Q: What does r2SCAN give for orthorhombic IrLaGe2 (Cmcm)?
A: The density of electronic states g(E) within roughly 0.2 eV on either side of the Fermi level is 0.480 states/eV per atom.

Q: What does PET-OMat-S (machine-learned potential) give for La3Ru2Pb3 (C2/m)?
A: The bulk modulus B_0 is 62 GPa.

Task: estimate the MN12-SX result for monoclinic As2SSe2 (C2/m) (at 0.5 GPa).
Answer: calculated min. direct gap 1.428 eV, orientationally averaged effective hole mass (harmonic average) 0.474 m_0 and median photon energy of the optical transitions 3.659 eV

Q: What does HSE06 give for trigonal Al5InP2As4 (P3m1) (-1.5% biaxial (0001) strain at constant perpendicular cell length)?
A: The calculated min. direct gap is 2.121 eV, the median photon energy of the optical transitions is 5.504 eV, the strain-induced change in total energy is 6.784 meV/atom and the average in-plane stress (tensile positive) is -3.153 GPa.

When CuPt7 (Fm-3m) is measured, the volume is 14.77 Å³/atom (diffraction).
Q: What does r2SCAN give for cubic CuPt7 (Fm-3m)?
A: The average volume per atom is 14.9 Å³ per atom.

Task: estimate the HSE06 result for Au2Ag6Sb (Immm) (remark: doubtful).
Answer: density of electronic states g(E) within roughly 0.2 eV on either side of the Fermi level 0.216 states/eV per atom

Task: estimate the PET-OMat-S (machine-learned potential) result for tetragonal LuLaP2 (P4/mmm).
Answer: C44 37.53 GPa, Poisson's ratio (Hill) 0.236, longitudinal sound speed in the polycrystalline material 4.739 km s⁻¹, transverse sound velocity v_t of the polycrystalline aggregate 2.785 km s⁻¹ and Debye temperature derived from elastic moduli 316.1 K

Task: estimate the r2SCAN result for CoCu2Al4 (R-3m).
Answer: formation enthalpy -0.13 eV atom⁻¹

Q: What does HISS give for CaZnAs (C2/m)?
A: The electron effective mass is 0.40 m_0.

Q: What does PBEsol give for RaMgSbH (P3m1)?
A: The formation enthalpy is -0.70 eV atom⁻¹.

In experiments on unstrained YVO4 (I41/amd), the volume is 13.28 Å³/atom (diffraction).
Task: estimate the PET-OMat-S (machine-learned potential) result for wakefieldite (yttrium orthovanadate) (biaxially strained by -2% in the (100) plane).
Answer: average volume per atom 13.4 Å³ per atom

Q: What does r2SCAN0 give for monoclinic C6Br3F3 (C2/c)?
A: The calculated min. direct gap is 4.987 eV.

Q: What does PET-OMat-S (machine-learned potential) give for rhombohedral KSbTe2 (R3m) (fixed RbSbTe2 cell)?
A: The bulk modulus B_0 is 20 GPa.

Task: estimate the r2SCAN result for Hf5C4N (R-3m).
Answer: density of electronic states g(E) within roughly 0.2 eV on either side of the Fermi level 0.137 states/eV per atom

Q: What does rVV10 give for monoclinic C6HF2N3O6 (C2) (at 1.5 GPa)?
A: The electron effective mass is 4.32 m_0.

Q: What does PBEsol give for Lu2ScAlO6 (C2/m) (-3% uniaxial strain along [010]) (remark: without LO-TO splitting)?
A: The highest Γ-point phonon frequency is 752 cm^-1.

Task: estimate the PBEsol result for tetragonal PtCaSb2 (P4/nmm) (fixed CaNiSb2 cell).
Answer: mean nearest-neighbour distance 2.890 angstrom and ⟨d_NN⟩ (Pt site, 4-fold coordination) 2.678 angstrom

Task: estimate the BLYP result for triclinic ordered Sr0.5Ca0.5Sn0.5Ge0.5Se2 (P1) (remark: doubtful: it includes the strain energy of another functional's geometry).
Answer: energy difference ΔE with respect to the P2/m ordered configuration -25.16 meV/atom

Q: What does r2SCAN give for orthorhombic Pt12Rh3Ir (Imm2)?
A: The density of electronic states g(E) within roughly 0.4 eV on either side of the Fermi level is 1.533 states/eV per atom.

Task: estimate the r2SCAN result for hexagonal GaTi4C3 (P63/mmc) (biaxially strained by +1% in the (0001) plane).
Answer: lattice strain perpendicular to the (0001) planes -0.487 %

Q: What does PET-MAD-S 1.6 (machine-learned potential) give for rhombohedral Ag3RhCa4 (R-3m)?
A: The Voigt–Reuss–Hill shear modulus is 21.06 GPa, the E_Hill is 55.28 GPa, the C11 is 76.84 GPa, the C12 is 36.62 GPa, the C13 is 32.15 GPa and the C33 is 87.04 GPa.

Task: estimate the LDA result for tetragonal VNa2AgSe4 (I-42m).
Answer: electron effective mass 1.10 m_0

Task: estimate the DD-r2SCANH result for C3I3P3 (R-3c) (at 3 GPa).
Answer: calculated min. direct gap 1.996 eV

Task: estimate the r2SCAN+D3(BJ) result for triclinic ordered Hf0.5Ti0.5TaSeTe3 (P1).
Answer: density of electronic states g(E) within roughly 0.4 eV on either side of the Fermi level 0.517 states/eV per atom

Q: What does SCAN+rVV10 give for Co2Pt2NiAl5 (Amm2)?
A: The magnetic moment per atom is 0.19 Bohr magnetons per atom.

Task: estimate the PBEsol result for monoclinic Ga8LaSr (C2/m).
Answer: average volume per atom 20.2 Å³ per atom

Task: estimate the PET-MAD-S 1.6 (machine-learned potential) result for CaYAg2Ga4 (Amm2).
Answer: average volume per atom 19.5 Å³ per atom

Task: estimate the LAK result for tetragonal SnPd5Mg (P4/mmm).
Answer: calculated bandgap energy 0.00 eV

Task: estimate the MS2 result for double perovskite tricalcium tungstate (-1.2% uniaxial strain parallel to [100]) (remark: doubtful).
Answer: orientationally averaged effective hole mass (harmonic average) 4.461 m_0

Q: What does HSE06 give for hexagonal antimony trioxide (Sb2O3) (P63mc)?
A: The electron effective mass is 0.43 m_0.

Task: estimate the B1WC result for MgCuAlTe3 (Cm).
Answer: calculated bandgap energy 1.85 eV

Task: estimate the PBEsol result for cubic VCo (Pm-3m) (+1% uniaxial strain parallel to [110]).
Answer: density of electronic states g(E) within roughly 0.2 eV on either side of the Fermi level 1.087 states/eV per atom, ⟨v_F⟩ 2.554 10⁵ m/s, spin polarization near E_F 66.98 %, maximum atom-resolved spin moment 1.177 μB, MAE per atom (> 0 for easy axis) 0.001 meV/atom and volumetric magnetocrystalline anisotropy K_mc (positive for easy axis, negative for easy plane) 0.016 MJ/m³